DFT results

Calculations on brannerite-type MgV2O6 with rev-vdW-DF2 yield a volume of 11.3 Å³/atom. In experiments on it, the volume is 11.28 Å³/atom (diffraction). With AM05, we obtain for Na2 O1 Sb2 Ti2 [I4/mmm] a magnetic moment per atom of 0.00 μ_B/atom.